Relaxed structures from a DFT study of Er on C's site in Si2CN4 (Aea2)

They can include metastable forms and reference structures, such as a clean host or a free molecule. Learned potentials proposed many of the starting structures, and made any amorphous part.

A periodic cell (C11ErN48Si24, charge +2, atomic moments summing to 0.6 μB), relaxed in r2SCAN:
84
Lattice="10.9346 0 0 5.4673 -6.963 -7.2743 5.4673 6.963 -7.2743" pbc="T T T"
C 16.43 -0.048 -14.278
N 13.794 -1.233 -11.916
C 13.691 -0.037 -11.835
C 19.116 0.036 -11.777
N 18.936 1.225 -11.831
N 19.29 -1.154 -11.657
N 13.595 1.158 -11.695
Si 7.627 -4.221 -9.683
Si 13.134 -4.079 -9.666
Si 8.808 4.062 -9.662
Si 14.198 4.147 -9.687
Si 10.366 -2.873 -9.629
Si 15.873 -2.764 -9.638
Si 11.53 2.723 -9.638
Si 16.913 2.885 -9.642
C 16.416 0.046 -9.387
N 11.252 1.084 -9.357
N 16.458 1.258 -9.372
N 10.665 -1.256 -9.257
N 16.378 -1.171 -9.349
C 10.956 -0.085 -9.342
N 16.968 -3.995 -8.932
N 11.606 -3.86 -8.92
N 8.846 -3.334 -8.894
N 14.335 -3.09 -8.913
N 7.517 3.199 -8.914
N 13.041 3.18 -8.892
N 10.292 3.673 -8.903
N 15.757 4.015 -8.929
N 16.265 6.419 -7.548
Si 5.926 -4.474 -7.181
Si 11.452 -4.178 -7.23
Si 8.634 -2.911 -7.23
Si 14.217 -2.798 -7.21
Si 7.648 2.812 -7.236
Si 13.267 2.88 -7.206
Si 10.447 4.083 -7.243
Si 15.933 4.509 -7.246
N 5.528 -6.231 -7.083
N 11.153 -5.818 -6.959
N 8.21 -1.275 -7.001
C 8.021 -0.074 -7.032
N 7.818 1.124 -7.012
N 10.78 5.723 -7.008
N 14.022 -1.134 -6.906
C 13.869 0.068 -6.931
N 13.732 1.273 -6.887
N 7.463 -3.994 -6.5
N 12.943 -3.716 -6.482
N 15.695 -3.395 -6.478
N 10.187 -3.228 -6.508
N 11.703 3.158 -6.489
N 6.181 3.433 -6.493
N 8.952 3.664 -6.48
N 14.403 4.026 -6.497
Si 10.377 -2.859 -4.852
Si 5.976 2.859 -4.855
Si 7.675 -4.231 -4.794
Si 13.135 -4.108 -4.811
Si 4.985 -2.87 -4.83
Si 11.484 2.865 -4.828
Si 8.738 4.112 -4.831
Si 14.21 4.222 -4.78
N 5.407 -1.222 -4.703
N 10.725 -1.166 -4.662
C 5.503 -0.013 -4.741
C 10.895 0.021 -4.707
N 5.609 1.196 -4.733
N 11.024 1.22 -4.472
N 3.449 -3.162 -4.07
N 8.874 -3.175 -4.083
N 7.507 3.153 -4.073
N 12.998 3.167 -4.07
N 6.174 -3.848 -4.038
N 11.622 -3.724 -4.049
N 4.772 3.787 -4.039
N 10.258 3.799 -4.044
N 8.264 -1.144 -2.263
C 2.704 -0.096 -2.181
C 8.142 0.045 -2.219
N 2.149 1.009 -2.221
N 3.114 -1.208 -2.092
Er 10.701 0.657 -2.079
N 8.316 1.266 -2.123

A periodic cell (C11ErN48Si24, atomic moments summing to 0.6 μB), relaxed in r2SCAN:
84
Lattice="10.9346 0 0 5.4673 -6.963 -7.2743 5.4673 6.963 -7.2743" pbc="T T T"
C 10.935 0.005 -14.401
C 16.408 -0.006 -14.374
N 13.612 -1.205 -11.935
N 19.269 -1.204 -11.868
C 13.585 0.001 -11.923
C 19.227 0 -11.918
N 13.534 1.204 -11.86
N 19.209 1.206 -11.916
N 15.742 -2.957 -11.408
N 17.074 2.951 -11.405
Si 7.616 -4.135 -9.745
Si 13.094 -4.14 -9.711
Si 10.37 -2.81 -9.712
Si 15.825 -2.761 -9.712
Si 11.512 2.812 -9.713
Si 16.989 2.755 -9.71
Si 8.786 4.137 -9.707
Si 14.266 4.136 -9.748
C 10.94 0.001 -9.461
N 10.614 -1.161 -9.435
N 11.265 1.163 -9.437
N 16.024 -1.145 -9.273
C 16.403 -0.002 -9.314
N 16.78 1.141 -9.269
N 11.608 -3.736 -8.956
N 17.068 -3.717 -8.967
N 8.883 -3.28 -8.956
N 14.35 -3.26 -8.951
N 7.533 3.248 -8.952
N 12.999 3.28 -8.956
N 10.275 3.738 -8.955
N 15.75 3.72 -8.97
Si 5.977 -4.095 -7.296
Si 11.438 -4.133 -7.281
Si 8.729 -2.834 -7.284
Si 14.163 -2.826 -7.286
Si 7.713 2.822 -7.284
Si 13.156 2.829 -7.284
Si 10.445 4.123 -7.277
Si 15.901 4.103 -7.299
N 5.543 -5.751 -7.164
N 16.327 5.762 -7.179
N 11.015 -5.764 -7.09
N 8.294 -1.21 -7.103
N 13.749 -1.204 -7.08
C 8.211 -0.005 -7.099
C 13.663 0 -7.108
N 8.102 1.196 -7.064
N 13.601 1.206 -7.104
N 10.866 5.753 -7.072
N 7.498 -3.806 -6.545
N 12.968 -3.816 -6.535
N 10.239 -3.162 -6.53
N 15.69 -3.162 -6.53
N 11.643 3.147 -6.529
N 6.191 3.178 -6.53
N 8.915 3.805 -6.536
N 14.384 3.805 -6.545
Si 13.156 -4.18 -4.859
Si 7.687 -4.137 -4.864
Si 4.936 -2.813 -4.854
Si 6.008 2.822 -4.857
Si 14.191 4.137 -4.865
Si 8.726 4.178 -4.863
Si 10.5 -2.803 -4.838
Si 11.382 2.792 -4.834
N 5.347 -1.195 -4.58
C 5.469 0.004 -4.624
N 5.591 1.203 -4.595
N 11.2 -1.376 -4.366
N 10.693 1.365 -4.351
N 6.159 -3.792 -4.119
N 8.91 -3.17 -4.139
N 3.41 -3.146 -4.111
N 7.534 3.149 -4.112
N 12.971 3.168 -4.137
N 4.787 3.801 -4.119
Er 10.949 -0.012 -2.882
N 8.738 -1.096 -2.255
C 2.746 -0.007 -2.2
C 8.2 0.005 -2.209
N 2.213 1.096 -2.249
N 3.115 -1.144 -2.11
N 7.819 1.139 -2.122

A periodic cell (C11ErN48Si24, atomic moments summing to 0.6 μB), relaxed in r2SCAN:
84
Lattice="10.9346 0 0 5.4673 -6.963 -7.2743 5.4673 6.963 -7.2743" pbc="T T T"
C 10.924 -0.007 -14.323
C 16.405 0.005 -14.333
N 13.742 -1.202 -12.027
C 13.667 0.005 -11.976
N 13.592 1.211 -12.015
N 19.203 -1.209 -11.919
C 19.129 -0.005 -11.949
N 19.054 1.2 -11.942
Si 7.753 -4.17 -9.685
Si 13.127 -4.141 -9.707
Si 10.408 -2.786 -9.712
Si 15.879 -2.826 -9.715
Si 11.448 2.826 -9.713
Si 16.913 2.783 -9.709
Si 8.635 4.162 -9.686
Si 14.2 4.15 -9.704
N 10.988 -1.205 -9.511
C 11.015 0 -9.498
C 16.31 0 -9.494
N 16.327 1.206 -9.491
N 16.268 -1.205 -9.445
N 11.066 1.204 -9.434
N 11.601 -3.813 -8.962
N 17.098 -3.796 -8.987
N 14.349 -3.163 -8.968
N 8.861 -2.959 -8.982
N 7.529 2.951 -8.981
N 12.977 3.169 -8.969
N 10.225 3.793 -8.988
N 15.726 3.818 -8.961
Si 6.053 -4.137 -7.321
Si 11.509 -4.14 -7.286
Si 8.778 -2.761 -7.287
Si 14.233 -2.81 -7.287
Si 7.614 2.755 -7.286
Si 13.092 2.812 -7.288
Si 10.337 4.135 -7.323
Si 15.818 4.137 -7.283
N 5.99 -5.867 -7.097
N 10.399 5.867 -7.106
N 11.316 -5.824 -6.971
N 13.988 -1.161 -7.008
C 13.663 0.001 -7.036
N 13.337 1.162 -7.013
N 16.021 5.819 -6.96
C 8.201 -0.002 -6.889
N 8.579 -1.145 -6.847
N 7.824 1.141 -6.846
N 7.536 -3.718 -6.543
N 12.995 -3.736 -6.531
N 10.254 -3.259 -6.526
N 15.72 -3.281 -6.532
N 6.136 3.248 -6.527
N 11.604 3.279 -6.532
N 8.854 3.719 -6.545
N 14.329 3.738 -6.53
Si 7.691 -4.096 -4.871
Si 13.164 -4.131 -4.856
Si 4.94 -2.835 -4.859
Si 10.44 -2.826 -4.861
Si 5.955 2.822 -4.859
Si 11.447 2.83 -4.86
Si 8.702 4.103 -4.874
Si 14.158 4.124 -4.853
N 5.372 -1.209 -4.681
N 10.853 -1.203 -4.656
C 5.457 -0.005 -4.675
C 10.939 0.001 -4.682
N 11 1.207 -4.678
N 5.565 1.196 -4.638
N 6.171 -3.805 -4.119
N 11.635 -3.816 -4.11
N 3.429 -3.16 -4.105
N 8.913 -3.163 -4.104
N 12.959 3.15 -4.105
N 7.478 3.177 -4.105
N 4.752 3.805 -4.111
N 10.22 3.807 -4.121
N 8.32 -1.196 -2.153
C 8.198 0.004 -2.199
N 8.076 1.203 -2.172
N 2.472 -1.375 -1.936
N 2.978 1.367 -1.931
Er 2.726 -0.007 -0.457
